Formula & Space group & Case & Method & Remark & Result & lab value \\
\hline
Ir3Cu2Zn3 & Immm & - & r2SCAN & - & cell volume per atom 13.2 Å³/atom & - \\
Sn4Cu2La3 & C2/m, #12 & (100) plane strained biaxially by -1% & r2SCAN & - & electronic density of states near the Fermi level (within about 0.2 eV) 0.428 states/eV per atom; strain energy 2.661 meV per atom; average in-plane normal stress (+ tensile, − compressive) -1.617 GPa & - \\
barium metatitanate & I4/m, #87 & - & MACE-MPA-0 (machine-learned potential) & - & cell volume per atom 15.8 Å³/atom & BaTiO3 (R3m): volume = 12.83 Å³/atom (diffraction) \\
SnMg2SiAs4 & I-4, #82 & - & BLYP+D3(BJ) & - & CBM effective mass 0.10 m_e & - \\
La2NiCuSi4 & Amm2 & +2.4% biaxial strain in the (001) plane & PBEsol+DMFT & - & largest long-lived d-shell local moment in the paramagnetic state 0.027 Bohr magnetons; maximum short-time (τ = 0) d-shell moment 0.985 Bohr magnetons; quasiparticle mass renormalisation 1.048 & - \\
GaIr3Mg2 & R-3m, #166 & - & TPSS & doubtful: it includes the strain energy of another functional's geometry & enthalpy of formation -0.29 eV per atom & - \\
nitrogen(IV) oxide & P-1, #2 & 4.5 GPa & AK13 & doubtful & CBM effective mass 3.64 m_e & - \\
Sr3Cd4Si2 & C2/m & - & optB88-vdW & doubtful: it includes the strain energy of another functional's geometry & enthalpy of formation -0.43 eV per atom & - \\
Tl2K3Br5 & I4/mmm, #139 & - & rSCAN & - & CBM effective mass 0.40 m_e & - \\
Al3Rh2Ru & P-3m1, #164 & at the lattice parameters of RuNi2Al3 & rev-vdW-DF2 & - & electronic density of states near the Fermi level (within about 0.2 eV) 0.179 states/eV per atom & - \\
CdZn2STe2 & C222 & - & r2SCAN & - & enthalpy of formation -0.47 eV per atom & - \\
SnFe2 & P-3m1, #164 & - & PBEsol & - & cell volume per atom 14.2 Å³/atom & SnFe2 (P63/mmc): volume = 13.45 Å³/atom (diffraction) \\
IrPt2Cu3 & Pmmm & - & SevenNet-l3i5 (machine-learned potential) & - & enthalpy of formation -0.07 eV per atom & - \\
Al2CuIr & Cmme, #67 & - & r²SCAN+rVV10 & - & enthalpy of formation -0.71 eV per atom & - \\
Au7PdCu & P-31m, #162 & - & LDA & doubtful: it includes the strain energy of another functional's geometry & ΔE relative to the P312 configuration 9.494 meV per atom & - \\
In2Ge2O5 & P-3m1, #164 & - & r²SCAN+rVV10 & - & onset energy of strong light absorption (abs. coeff. 10/μm) 1.791 eV; reflectivity R(λ = 589 nm) 25.89 %; refractive index at 589 nm 2.929; 589 nm extinction coefficient 0.611; refractive index at 193 nm 1.397; 193 nm extinction coefficient 1.580 & - \\
Ge7Si & P-4m2, #115 & ε_[100] = -1%, uniaxial & GFN1-xTB (tight binding) & without LO-TO splitting & top zone-centre optical mode 316 cm-1 & - \\
TiZrO4 & C2/m & - & PBEsol & - & cell volume per atom 13.2 Å³/atom & - \\
TaAu3Te4 & P-42m, #111 & - & r2SCAN & - & calculated band-gap energy 0.00 eV & - \\
TbOF & Cmme, #67 & - & N12 & - & largest single-site spin moment (m_max) 5.770 Bohr magnetons & - \\
4Hb-TaSe2 & P63/mmc & +2.4% biaxial strain in the (10-10) plane & PBEsol & - & electronic density of states near the Fermi level (within about 0.4 eV) 0.560 states/eV per atom & - \\
HgZn4SeTe4 & Cm & at 6 GPa & HSE06 & - & cell volume per atom 26.1 Å³/atom & - \\
Be4CdS3Te2 & Imm2, #44 & +2.25% [001]/[100] shear strain & PET-MAD-S 1.6 (machine-learned potential) & - & strain energy 1.550 meV per atom; tangential stress 1.106 GPa & - \\
PtPdLu4N4 & Cmmm, #65 & - & HSE06 & - & calculated band-gap energy 0.00 eV & - \\